SnGeSeTe (#160) by PBE (remark: doubtful: the gap is so narrow that the bands may be inverted) => harmonic average of the effective mass of holes over crystal directions 0.179 m₀
Co₃Al₈ (#12), neutral Al vacancy defect (Vac_Al) (site 4 of 4), in the cobalt-rich limit, using a cell of 33 atoms by LDA => formation energy E_f -0.40 eV
TaNbMo₂As₈ (#8) by r²SCAN => formation energy from the elements -0.42 eV/atom
In4Se3S (Pm-3m) by r²SCAN => density of states within about 0.4 eV of the Fermi energy 0.434 states/eV per atom, frequency of the highest optical mode at Γ in the computed cell 152.1 cm⁻¹, enthalpy of mixing ΔH_mix from the Fm3̄m end members InSe and InS 7.006 meV atom⁻¹
In₅GaTe₅Se, free-standing 2D crystal by HSE06@PBE (remark: doubtful) => VBM depth below vacuum 5.82 eV
monteponite (cadmium oxide), (110) facet, 8.3 Å slab by WC (remark: doubtful: it includes the strain energy of another functional's geometry) => surface energy 1.36 J/m^2; vs observed: CdO (Fm-3m): mean surface energy 0.5 J/m² (rough surface enthalpy from heat of dissolution of powder, heat of solution calorimetry)
titanium aluminide (TiAl) (#187), (112̄0) facet, 8.5 Å slab by MACE-MPA-0 (machine-learned potential) => surface energy 1.56 J/m^2
Cd10SSe9 (P1) by PBEsol => theoretical widest gap in the density of states around EF 0.499 eV, theoretical HOMO-LUMO gap 0.499 eV
CuBiSCl₂(100) surface (#63), 8.0 Å slab by HSEsol => theoretical Eg 1.97 eV; vs observed: bulk CuBiSCl2 (Cmcm): band gap 1.44 eV (polycrystal, optical transmission)
KNaSe(110) surface (#216), 12.9 Å slab by PBE => theoretical Eg 1.86 eV
CaMg₃H₈ (#71), neutral Mg vacancy defect (Vac_Mg) (site 2 of 2), simulation box of 24 atoms by HSEsol => theoretical widest gap in the density of states around EF 2.895 eV, theoretical HOMO-LUMO gap 2.895 eV
CsAs4F13 (I-4), neutral F vacancy (site 2 of 4), 36-atom cell by PBEsol => total spin magnetic moment of the cell 1 μ_B